Computed values

formula; symmetry; system; experimental value; theory; remark; result
L10 PdPt; P4/mmm; -; -; r²SCAN; -; "unit-cell parameter a 2.774 Å; length of lattice vector c 3.929 Å; density 16.57 g cm⁻³; mean distance to the closest neighbouring atom 2.774 Å; min. internuclear distance 2.774 Å"
hexagonal aluminum monoxycarbide (Al₂CO); P6̄m2; -; -; r²SCAN; doubtful: it includes the strain energy of another functional's geometry; formation energy per atom -1.42 eV atom⁻¹
cubic boron antimonide (BSb); F4̄3m; -; -; r²SCAN+D3(BJ); -; formation energy per atom 0.31 eV atom⁻¹
K3NaCr2O8; P-3m1; Rb substituting for K (14-fold site), 1 in 6; -; GGA-PBE; -; energy of substitution 0.08 eV
B2 CoAl; Pm-3m; -; formation enthalpy = -108 kJ/mol (give or take 0.03, by calorimetry, though another measurement gave -0.694 eV); GGA-PBEsol; -; formation energy per atom -0.63 eV atom⁻¹
orthorhombic Al₄Ba; Immm; neutral Al vacancy (5-fold site), in-plane strain: -3% biaxial, plane: (100), cell size: 25 atoms, μ_Ba at the Ba-rich limit; -; GGA-PBE; -; E_form 0.82 eV
thortveitite (scandium disilicate); C2/m; Sc-site Mg, dopant: Mg, 25%; -; r²SCAN; -; "net spin magnetisation per cell 1 Bohr magnetons; max. atomic spin moment m_s 0.187 Bohr magnetons"
4H-gallium selenide; -; 2D sheet, layer count 1; -; PET-OMat-S+D3(BJ) (machine-learned potential); -; formation energy per atom -0.50 eV atom⁻¹
monoclinic strontium zinc tungstate (Sr₂ZnWO₆); P2₁/c; (010) facet, 11.2 Å thick film; -; GGA-PBE; doubtful: it includes the strain energy of another functional's geometry; surface energy γ 1.01 J m-2
orthorhombic ordered MgS₀.₂Se₀.₆Te₀.₂(100) surface; Imm2; 4.3 Å thick film; -; TPSS; -; E_vac − E_VBM 5.74 eV
α′-Ag₃In; Pm3̄m; Ag-site Pb, substituted fraction x = 1/24; -; r²SCAN; -; N(E) within ~0.4 eV of E_F 0.290 states/eV per atom
monoclinic ordered Sc₀.₇₅In₀.₂₅N; C2/m; -; -; rev-vdW-DF2; -; "computed max. energy gap near E_F 0.800 eV; computed gap between the highest occupied and lowest unoccupied levels 0.800 eV"
4H-SnS2; P63mc; sheet, 3 layers; bulk SnS2 (P-3m1): smallest direct gap = 2.88 eV (optical measurement); PBE+D3; -; computed smallest valence-to-conduction band gap at the same k-point 1.595 eV
tetragonal GeO₈PbSiZr; I4̄; -; -; LDA; doubtful: it includes the strain energy of another functional's geometry; mixing enthalpy with respect to I4̄ Zr₂GeSiO₈ and I4̄ Pb₂GeSiO₈ -6.106 meV/atom
boron phosphide (BP); -; 2D sheet; -; r²SCAN; -; "computed max. energy gap near E_F 1.098 eV; computed gap between the highest occupied and lowest unoccupied levels 1.098 eV"
TiWCP; R3m; (11-20) surface, 4.7 Å film; -; GGA-PBE; -; work function 4.08 eV
AlBN2; Cm; (010) surface, 4.0 Å film; -; r²SCAN; -; E_vac − E_VBM 4.93 eV
monoclinic Nb₅S₈; C2/m; -; -; SevenNet-l3i5 (machine-learned potential); doubtful: it includes the strain energy of another functional's geometry; formation energy per atom -1.06 eV atom⁻¹
Ni; Fm-3m; Fe substituting for Ni, 1 in 27; -; GGA-PBE; -; "unit-cell parameter a 3.522 Å; mean dopant-site bond length (CN = 12) 2.483 Å; volume change per atom 0.210 %"
AlSc4N5; I4/m; S substituting for N (next to 2 Al and 4 Sc), 1 in 15; -; GGA-PBEsol; -; energy of substitution 1.14 eV
3R-copper indium oxide(112̄0) surface; -; 9.9 Å thick film; -; GGA-PBEsol; -; E_vac − E_VBM 4.63 eV
orthorhombic tantalum pentoxide (Ta₂O₅); Pmmn; (010) facet, 6.6 Å thick film; Ta2O5 (phase not stated): electron affinity = 3.2 eV; GGA-PBEsol; -; conduction band minimum below the vacuum level 3.81 eV
orthorhombic CHfSiTi; Pmn2₁; -; -; SevenNet-0 (machine-learned potential); doubtful: it relaxed to a cell whose proportions differ from the given one's by over 8%; mean atomic volume 14.9 Å³ per atom
orthorhombic NbO₈Ti₃; Pmm2; -; -; GGA-PBE; -; N(E) within ~0.4 eV of E_F 0.334 states/eV per atom
tetragonal AlN₃Sc₂(110) surface; I4/mmm; 6.6 Å thick film; -; LDA; -; conduction band minimum below the vacuum level 3.24 eV
Ga3AlSb4; P3m1; (11-20) surface, 8.6 Å film; -; GGA-PBEsol; -; "mean distance to the closest neighbouring atom 2.628 Å; z_max − z_min of the slab's atomic positions 7.080 Å; min. internuclear distance 2.608 Å"
orthorhombic KPPb; Imma; -; -; r²SCAN; -; formation energy per atom -0.13 eV atom⁻¹
SnS; Pnma; -; volume = 24.54 Å³/atom (diffraction); GGA-PBEsol; -; mean atomic volume 23.4 Å³ per atom
MoPt2-type Pt₂W; -; W-site Ta, substituted fraction x = 1/9; -; GGA-PBEsol; -; energy of substitution -1.30 eV
cuprite (cuprous oxide); -; (111) facet, 4.9 Å thick film; Cu2O (cuprite, Pn-3m): electron affinity = 3.1 eV (300 K, approximate); GGA-PBEsol; -; conduction band minimum below the vacuum level 4.47 eV
hexagonal MoNbS₂Se₂; P6̄m2; neutral Mo vacancy, 24-atom simulation cell, with respect to the elemental phases; -; r²SCAN+rVV10; doubtful: it includes the strain energy of another functional's geometry; E_form 5.43 eV
alpha-quartz germanium dioxide(0001) surface; -; 7.6 Å thick film; bulk GeO2 (hexagonal, quartz type, P3121): band gap = 6.6 eV; PBE+D3; -; computed smallest valence-to-conduction band gap at the same k-point 2.938 eV